Computed values

Ru₄PtAl₅ (P4/mmm) by PBEsol => lowest zone-center optical phonon frequency (negative if imaginary) 69.72 cm⁻¹, e-ph resistivity at 300 K (I ∥ ab) 9.623 μΩ cm, c-axis resistivity due to electron-phonon scattering at 300 K 19.79 μΩ cm, λ_ep 0.324, electron mean free path λ (300 K) 8.775 nm
BaCaMgAu₂ (I4̄m2) by r2SCAN => unit cell dimension a 4.630 Å, lattice parameter c 13.09 Å, theoretical density 7.051 g cm⁻³, average distance from each atom to its closest neighbor 3.052 Å
CoPtSi (F-43m) by LDA => lowest zone-center optical phonon frequency (negative if imaginary) 237.8 cm⁻¹
PbSb2O6-type CaSb₂O₆, -1.5% biaxial strain in the (0001) plane by PET-OMat-S+D3(BJ) (machine-learned potential) => E(ε) − E(0) 6.003 meV per atom, average in-plane stress (tensile positive) -4.793 GPa
alpha-Bi2O3 (P21/c), +0.8% biaxial strain in the (001) plane by r2SCAN => unit cell dimension a 5.915 Å, unit cell dimension b 8.289 Å, lattice parameter c 7.504 Å, theoretical density 9.155 g cm⁻³, average distance from each atom to its closest neighbor 2.149 Å, shortest Bi–neighbor distance in the first coordination shell 2.122 Å [expt.: Bi2O3 (monoclinic alpha, P21/c): a = 5.849, b = 8.166, c = 7.51 Å (P21/c setting, on the paper's own axes); unstrained Bi2O3 (α, P21/c): density = 9.4 g/cm³ (X-ray density)]
Ta₂WSiC₄ (P3m1), +1.6% biaxial strain in the (0001) plane, other dimensions held by HSE06 => computed VBM–CBM gap 0.00 eV
K₂PdS₃ (C2/m) by SevenNet-l3i5 (machine-learned potential) => Debye temperature from elastic constants 218.9 K
MoGaO₄ (I4₁md) by PBEsol => V/N 10.6 Å^3/atom
As₂Te₂Se (P2₁/m) by r2SCAN (remark: doubtful) => near-Fermi-level density of states (DOS, window half-width ≈ 0.2 eV) 0.247 states/eV per atom
YMg₂SbO₆ (R3) by PBEsol => effective mass of electrons 0.43 mₑ
LaSn₂ (I4₁/amd) by r2SCAN => theoretical density 6.721 g cm⁻³, average distance from each atom to its closest neighbor 3.055 Å, unit cell dimension a 4.446 Å, lattice parameter c 18.82 Å, Sn-site bond length averaged over the 3 nearest neighbours 2.873 Å
Ga₃AlSb₄ (Amm2) by PET-MAD-S 1.6 (machine-learned potential) => V/N 29.1 Å^3/atom
In₂SnSe (I4̄2d) by r2SCAN => V/N 33.1 Å^3/atom
MgSe (P4₂/mnm) by HSE06 => computed direct gap E_g,dir 3.633 eV [expt.: MgSe (zincblende, F-43m): band gap = 4.0 eV]
Sn₂Ge₉C (P3m1) by HSE06 => near-Fermi-level density of states (DOS, window half-width ≈ 0.4 eV) 0.079 states/eV per atom
NaBaSrO₆I (F4̄3m) by LDA => maximum zone-centre vibrational frequency of the computational cell 746.7 cm⁻¹
GaAlBP₃ (P3m1) by PBEsol (remark: doubtful) => ⟨ε_∞⟩ 9.960, long-wavelength refractive index n_∞ averaged over polarisation directions 3.156
Pd₂Sn₃ (P3̄m1) by SG4 => lowest zone-center optical phonon frequency (negative if imaginary) 58.50 cm⁻¹
ilmenite-type ZnSiO₃, -2.25% uniaxial strain along [1-100] by HSE06 => lattice parameter c 13.89 Å, theoretical density 5.281 g cm⁻³, average distance from each atom to its closest neighbor 1.800 Å, shortest Si–neighbor distance in the first coordination shell 1.752 Å, longest Si bond length in the first coordination shell 1.813 Å, mean transverse normal strain 0.724 % [expt.: unstrained ZnSiO3 (ilmenite, R-3): a = 4.746, c = 13.757 Å, density = 5.253 g/cm³ (X-ray density, powder X-ray diffraction)]
Ta₂NbSi (Ama2) by PBEsol => near-Fermi-level density of states (DOS, window half-width ≈ 0.2 eV) 1.103 states/eV per atom
Au2CdHfSe2Te2 (Fmm2) by r²SCAN+D3(BJ) => hole conductivity effective mass (directional harmonic mean) 0.482 mₑ
SrMgIn₂Al (I4̄m2) by r2SCAN => room-temperature resistivity 15.9 μΩ cm
V4NiZn (P4/mmm) by PBEsol => V/N 12.5 Å^3/atom
LaTeO₃F (P1̄), +0.5% uniaxial strain along [100] by PBEsol (remark: without LO-TO splitting) => highest optical phonon frequency at Γ 760 cm⁻¹
LuScAu₂O₆ (P2/m) by PET-MAD-S 1.6 (machine-learned potential) (remark: without LO-TO splitting) => highest optical phonon frequency at Γ 748 cm⁻¹
Mo2RhCu (P4/mmm) by PET-OMAD-S (machine-learned potential) => G_VRH 83.76 GPa, modulus of elasticity (Hill average) 225.0 GPa, elastic tensor component C11 283.9 GPa, elastic tensor component C12 218.1 GPa, elastic tensor component C13 205.1 GPa, elastic tensor component C33 328.2 GPa
HfZrMoAu (P4mm) by optB86b-vdW => formation energy -0.38 eV atom⁻¹
BaLaNi₂As₂ (P3̄m1) by SevenNet-l3i5 (machine-learned potential) (remark: without LO-TO splitting) => highest optical phonon frequency at Γ 161 cm⁻¹
Sc₆As₃TeSe₂ (C2/m) by TM => formation energy -1.52 eV atom⁻¹
SbTe2 (C2/m) by PBEsol (remark: doubtful: it includes the strain energy of another functional's geometry) => formation energy -0.04 eV atom⁻¹
Sr₂NbO₄ (I4/mmm) by HSE06 => lowest zone-center optical phonon frequency (negative if imaginary) 90.04 cm⁻¹
ZnBiP (I2₁2₁2₁) by PBEsol => lowest zone-center optical phonon frequency (negative if imaginary) 51.20 cm⁻¹